First-principles data

rhombohedral AgBiSTe (R3m, #160)
functional: LMBJ
calculated smallest direct gap: 1.713 eV

monoclinic BaAu₂P₂ (P2₁/m, #11)
functional: r2SCAN meta-GGA
remark: doubtful: this method may have relaxed the cell to another structure than the given one
volume: 21.5 Å³/atom

monoclinic Sc₂InAlN₄ (C2/m, #12)
functional: evGW0@r2SCAN
calculated smallest direct gap: 3.215 eV

trigonal GaB₂NAs₂ (P3m1, #156)
functional: r2SCAN meta-GGA
remark: without LO-TO splitting
highest zone-center phonon: 899 cm-1

monoclinic Sr₂CaSnTeSe₃ (Pm, #6)
functional: HISS
calculated band gap: 2.53 eV

tetragonal Bi₂Te₃ (I4₁md, #109)
functional: PET-OMat-S (machine-learned potential)
remark: without LO-TO splitting
highest zone-center phonon: 131 cm-1
experimental value: Bi2Te3 (R-3m): highest zone-centre phonon 134 cm⁻¹ (single crystal, 298 K, A1g Raman mode, bulk, Raman spectroscopy)

monoclinic W₂Re₂TeSSe₆ (Pm, #6)
functional: vdW-DF3-opt1
density of states within about 0.4 eV of the Fermi level: 0.375 states/eV per atom

rhombohedral Mg₂Hg₂S₃Se (R3m, #160)
functional: HISS
volume: 24.8 Å³/atom

Ba2SH2 (P-3m1), at 1.5 GPa
functional: r2SCAN meta-GGA
lowest optical phonon at the zone centre (negative if imaginary): 74.85 cm⁻¹
mean electronic relative permittivity: 3.949
long-wavelength refractive index (mean over directions): 1.987
birefringence (extraordinary less ordinary index): 0.007

orthorhombic KHg₂AlS₄ (I222, #23), at 1.5 GPa
functional: RS-DDH
calculated smallest direct gap: 3.062 eV

rhombohedral Ga₂Al₅Sb₇ (R3m, #160)
functional: DD-RSH-CAM+SOC
calculated smallest direct gap: 1.087 eV

NbAu2 (I4/mmm)
functional: OFR2
volume: 17.1 Å³/atom
experimental value: NbAu2 (P6/mmm): volume 16.69 Å³/atom (diffraction)

orthorhombic MoPt₂ (Immm, #71), -3% uniaxial strain along [010]
functional: DFT (PBEsol)
remark: without LO-TO splitting
highest zone-center phonon: 195 cm-1

tetragonal BaPbO3 (I4/mcm), -1% biaxial strain in the (100) plane
functional: DFT (PBEsol)
remark: without LO-TO splitting
highest zone-center phonon: 615 cm-1

monoclinic YAlGe (P2₁/m, #11)
functional: DFT (PBEsol)
volume: 19.8 Å³/atom
experimental value: YAlGe (Cmcm): volume 20.31 Å³/atom (diffraction)

orthorhombic Mg₂ZrO₄ (Pbam, #55)
functional: BLYP
calculated smallest direct gap: 3.858 eV

orthorhombic NbCr₃ (Immm, #71)
functional: DFT (PBEsol)
calculated band gap: 0.00 eV

cubic Rb₃VSe₄ (I-43m, #217)
functional: DFT (PBEsol)
remark: doubtful
mean electronic relative permittivity: 4.724
long-wavelength refractive index (mean over directions): 2.173

tetragonal CuSc₂InN (P4/mmm, #123)
functional: MACE-MPA-0 (machine-learned potential)
elastic constant C44: 76.57 GPa
Poisson's ratio (Hill average): 0.217
longitudinal speed of sound in a polycrystal: 5.230 km/s
transverse speed of sound in a polycrystal: 3.144 km/s
elastic Debye temperature: 411.8 K

orthorhombic BaIrGe₃ (Fmm2, #42)
functional: HSE06 hybrid DFT
volume: 21.1 Å³/atom

CsZn2BO3Cl2 (R32), -0.5% biaxial strain in the (0001) plane
functional: r2SCAN meta-GGA
remark: without LO-TO splitting
highest zone-center phonon: 1264 cm-1

IrB (Cmcm)
functional: RPA@r2SCAN
remark: doubtful: it includes the strain energy of another functional's geometry
energy relative to the P4/nmm structure: -12.42 meV/atom

LiTiCu4 (F-43m)
functional: HSE06 hybrid DFT
density of states within about 0.2 eV of the Fermi level: 0.542 states/eV per atom
shear modulus (Hill average): 51.02 GPa
Young's modulus (Hill average): 131.7 GPa
elastic constant C11: 153.2 GPa
elastic constant C12: 80.70 GPa
elastic constant C44: 64.13 GPa

tetragonal Ga₂SeI₄ (I4/mmm, #139)
functional: r2SCAN meta-GGA
density: 4.571 g/cm³
mean distance to the nearest neighbour: 3.005 Å
lattice constant a: 7.908 Å
lattice constant c: 8.435 Å
mean distance from the Ga site to its 8 nearest neighbours: 3.502 Å

InAlSe2 (C2/c)
functional: HSE06 hybrid DFT
density: 4.451 g/cm³
mean distance to the nearest neighbour: 2.569 Å
lattice constant a: 10.40 Å
lattice constant b: 8.621 Å
lattice constant c: 6.161 Å
β of the conventional cell: 125.9 °

trigonal Ca₃N₂ (P-3m1, #164), +1.2% biaxial strain in the (10-10) plane
functional: r2SCAN meta-GGA
volume: 17.3 Å³/atom

rhombohedral Be₂Zn₃Se₄Te (R3m, #160)
functional: PET-MAD-S 1.6 (machine-learned potential)
shear modulus (Hill average): 34.81 GPa
Young's modulus (Hill average): 87.76 GPa
elastic constant C11: 111.8 GPa
elastic constant C12: 37.70 GPa
elastic constant C13: 31.09 GPa
elastic constant C33: 127.0 GPa

chalcopyrite ZnSiN₂
functional: r2SCAN+D3(BJ)
remark: doubtful: it includes the strain energy of another functional's geometry
formation energy: -1.00 eV/atom

trigonal CdZn₃Se₃Te (P3m1, #156), +1.5% uniaxial strain along [11-20]
functional: B1WC
calculated smallest direct gap: 0.629 eV

Be3CdZn3S7 (R3m)
functional: DFT-LDA
calculated smallest direct gap: 1.742 eV

trigonal In₆N₃PAs₂ (P31m, #157)
functional: PET-MAD-S 1.6 (machine-learned potential)
elastic constant C44: 26.09 GPa
Poisson's ratio (Hill average): 0.323
Vickers hardness (empirical estimate): 5.090 GPa
longitudinal speed of sound in a polycrystal: 4.637 km/s
transverse speed of sound in a polycrystal: 2.372 km/s
elastic Debye temperature: 286.5 K

cubic NiZrF₆ (Fm-3m, #225), -1.5% biaxial strain in the (001) plane
functional: DFT (PBEsol)
magnetic moment: 0.25 μB/atom